First-principles data

formula & symmetry & case & measured & theory & remark & result \\
\hline
boron monoselenide (BSe) & R-3m, rhombohedral & ε_biax = +2% in the (0001) plane & - & Hartree-Fock & doubtful: the step to a band edge, which was taken from another method's bands, may not hold here & theoretical band gap 8.92 eV \\
Al5BN6 & P31m & +2% uniaxial strain along [0001] & - & DD-RSH-CAM & - & theoretical smallest direct gap 6.684 eV \\
MgZn3Se2STe & Pm, monoclinic & - & - & PET-MAD-S 1.6 (machine-learned potential) & - & transverse speed of sound in a polycrystal 2.348 km/s; elastic Debye temperature 270.1 K \\
In4LiI5 & R-3m, rhombohedral & - & - & BEEF-vdW & - & volume 42.0 Å³/atom \\
calcium pyrotantalate (Ca2Ta2O7) & Fd-3m, cubic & at a pressure of 2.5 GPa & Ca2Ta2O7 (Fd-3m) at ambient pressure: volume = 12.67 Å³/atom (diffraction) & DFT-r2SCAN & - & volume 12.7 Å³/atom \\
Nb3As & Pm-3n, cubic & - & - & DFT-HSE06 & - & lowest optical phonon at the zone centre (negative if imaginary) 111.5 cm⁻¹ \\
ZrRhCoAl & F-43m, cubic & - & - & DFT-PBEsol & not the ground state & density of states within about 0.2 eV of the Fermi level 0.569 states/eV per atom; mean Fermi velocity 3.181 10⁵ m/s; spin polarisation near the Fermi level 25.58 %; shear modulus (Hill average) 63.12 GPa; Young's modulus (Hill average) 169.5 GPa; elastic constant C11 234.6 GPa \\
NaTaAs2 & I-42d, tetragonal & - & - & DFT-PBEsol & doubtful & mean electronic relative permittivity 12.90; long-wavelength refractive index (mean over directions) 3.591 \\
Cs4TlF5 & I4, tetragonal & - & - & DFT-PBEsol & - & lowest optical phonon at the zone centre (negative if imaginary) 29.97 cm⁻¹; mean electronic relative permittivity 2.688; long-wavelength refractive index (mean over directions) 1.639; birefringence (extraordinary less ordinary index) 0.000 \\
BeZn4S5 & I-4m2 & +1.2% biaxial strain in the (001) plane & - & HISS & - & lowest optical phonon at the zone centre (negative if imaginary) 76.48 cm⁻¹ \\
InGa3PAs3 & R3m, rhombohedral & - & - & CHGNet 0.3.0 (machine-learned potential) & without LO-TO splitting & highest zone-center phonon 217 cm-1 \\
MoPtNi2 & I-4m2, tetragonal & - & - & DFT-HSE06 & - & elastic constant C13 222.8 GPa; elastic constant C33 396.4 GPa; elastic constant C44 138.0 GPa; Poisson's ratio (Hill average) 0.332; longitudinal speed of sound in a polycrystal 5.565 km/s; transverse speed of sound in a polycrystal 2.794 km/s \\